First-principles data

Within AMSET (on r2SCAN's bands), delta-strontium metasilicate is found to have a mobility of electrons in the photodiode of 25.4 cm²/(V s) and a mobility of holes in the photodiode of 0.5 cm²/(V s). Within r2SCAN+rVV10, tetragonal MgSnBi2 in I-42d, #122 is found to have a volume of 37.1 Å³/atom. rhombohedral barium cyanamide was studied in r2SCAN, where its net magnetic moment equals 0.00 μB/atom. monoclinic Ca2Ni3O8 in C2/m, #12 was studied in r2SCAN+U+rVV10, where its bulk modulus equals 151 GPa. Within r2SCAN, monoclinic AgZn2F5 in C2/m, #12 is found to have a bulk modulus of 70 GPa. tetragonal Al2MoO6 in P42/mnm, #136 (gap: G0W0) was studied in G0W0 from r2SCAN, where its computed least direct gap by G0W0, before the exciton equals 2.49 eV. hexagonal RbSr(CO3)F in P-6m2, #187 was studied in HSE06, where its computed band gap equals 6.00 eV. Within phonons at Γ and the response to a field (r2SCAN+rVV10), ScSbS3 in P21/m is found to have a static permittivity, as AMSET was given it of 18.5 and a polar phonon's effective energy of 38 meV. Within Meep, on r2SCAN, hexagonal LaRh6SiAs3 in P-6m2, #187 is found to have a wire-grid extinction ratio at 193 nm of 24.1 dB and a wire-grid transmittance at 193 nm of 28 %. Within G0W0 from r2SCAN, hexagonal Ag3Al in P63/mmc, #194 is found to have a lifetime of electrons at 2 eV by G0W0 of 11.7 fs, an inelastic mean free path of electrons at 2 eV by G0W0 of 11.9 nm, an inelastic mean free path of electrons at 5 eV by G0W0 of 3.3 nm, a lifetime of holes at 2 eV by G0W0 of 10.1 fs and an inelastic mean free path of holes at 2 eV by G0W0 of 10.0 nm. Within Boltzmann equation in r2SCAN+U, with Sb's mass set to 47.9, monoclinic Li4Ni3Ti3Sb2O16 in Cm, #8 (temperature: 300, grain: 50, mass of: Sb, mass: 47.9) (remark: without scattering by spins) is found to have a lattice thermal conductivity along b at 300 K by the Boltzmann equation in r2SCAN+U, with one element's mass changed of 6.11 W/(m K), a lattice thermal conductivity along c at 300 K by the Boltzmann equation in r2SCAN+U, with one element's mass changed of 5.18 W/(m K) and a mean lattice thermal conductivity in grains of 50 nm at 300 K by the Boltzmann equation in r2SCAN+U, with one element's mass changed of 2.89 W/(m K). rhombohedral Cu2SnBr6 in R-3, #148 was studied in strained cells' stresses (r2SCAN+rVV10), where its longitudinal modulus, as AMSET was given it equals 35 GPa. Rb2Zn5Sb4 in Cmcm was studied in r2SCAN+rVV10, from the Fermi surface, where its mean plasma frequency equals 0.57 eV. tetragonal Cd2GeSe4 in I-42m, #121 was studied in r2SCAN+rVV10, where its computed band gap equals 1.80 eV. rhombohedral Hg4ZnSe5 in R3m, #160 was studied in r2SCAN+rVV10, where its volume equals 27.6 Å³/atom. orthorhombic calcium scandate (CaSc2O4) in Pnma, #62 was studied in G0W0 from r2SCAN, with spin-orbit coupling where it matters, averaged at 300 K, over all directions, where its mean hole mass by G0W0 equals 2.23 mₑ. orthorhombic ScInSe3 in Cmc21, #36 was studied in r2SCAN's bands fitted to HSE06's (with spin-orbit coupling), where its band gap of the bands used, in HSE06 with spin-orbit coupling equals 1.85 eV. monoclinic Ca3MoO6(111) in P21/c, #14 was studied in r2SCAN, where its surface energy equals 1.03 J/m2. Within r2SCAN, AuScS2 in R-3m is found to have a shear modulus of 19 GPa and a Young's modulus of 51 GPa. Within r2SCAN, hexagonal divanadium nitride is found to have a computed band gap of 0.00 eV. Within DD-r2SCANH with spin-orbit coupling, Ba2BiNbO6 in C2/m is found to have a computed band gap of 3.13 eV. Measurements on Ba2BiNbO6 (double perovskite, R-3) find a band gap of 2.8 eV (film, 300 K, UV-vis-NIR absorption). Within r2SCAN+U, orthorhombic RbMgNiF6 in Imma, #74 is found to have a shear modulus of 32 GPa and a Young's modulus of 82 GPa. Within r2SCAN, rhombohedral La5Se4I in R-3m, #166 is found to have a volume of 29.7 Å³/atom. Ta3Al2C in P4132 was studied in phonons alone in r2SCAN, at 300 K, where its mean free path of electrons at 300 K in r2SCAN equals 5.4 nm. sarcopside-type Ni3(PO4)2 in P21/c was studied in r2SCAN+U, where its free path beyond which half of the heat is carried at 300 K by the Boltzmann equation in r2SCAN+U equals 49.0 nm and its share of the heat-carrying phonons' scattering that is by four-phonon collisions at 300 K by the Boltzmann equation in r2SCAN+U equals 3.9 %. Within r2SCAN, MgMn6Sn6 in P6/mmm is found to have a density of 7.14 g/cm³, an energy above competing phases of 25 meV/atom, a cohesive energy of 3.18 eV/atom and a states at Fermi level of 0.41 per eV per atom. Within HSE06, on the structure from r2SCAN+rVV10, monoclinic Ge2TeSe2 in Cc, #9 is found to have an electronic permittivity in HSE06 of 6.53. Within HSE06, monoclinic CuIn2AsTe2 in Cc, #9 is found to have a computed band gap of 0.69 eV. CaVO2 in R-3m (temperature: 300, mass of: Ca, mass: 137.0) was studied in Boltzmann equation in r2SCAN+U, with Ca's mass set to 137 (remark: without scattering by spins), where its mean lattice thermal conductivity at 300 K by the Boltzmann equation in r2SCAN+U, with one element's mass changed equals 18.65 W/(m K), its lattice thermal conductivity in its best direction at 300 K by the Boltzmann equation in r2SCAN+U, with one element's mass changed equals 19.90 W/(m K), its lattice thermal conductivity in its worst direction at 300 K by the Boltzmann equation in r2SCAN+U, with one element's mass changed equals 16.13 W/(m K), its ratio of the best direction's lattice thermal conductivity to the worst's at 300 K by the Boltzmann equation in r2SCAN+U, with one element's mass changed equals 1.23, its mean lattice thermal conductivity with one isotope of each element at 300 K by the Boltzmann equation in r2SCAN+U, with one element's mass changed equals 19.56 W/(m K) and its lattice thermal conductivity along a at 300 K by the Boltzmann equation in r2SCAN+U, with one element's mass changed equals 19.90 W/(m K). orthorhombic Pd3S(112) in Cmcm, #63 was studied in r2SCAN+rVV10, where its work function equals 5.24 eV. rhombohedral MgHfF6 in R-3, #148 was studied in r2SCAN, where its formation energy equals -4.00 eV/atom. Within HSE06, orthorhombic Ag2GeTe2Se in Cmc21, #36 is found to have a computed band gap of 0.56 eV.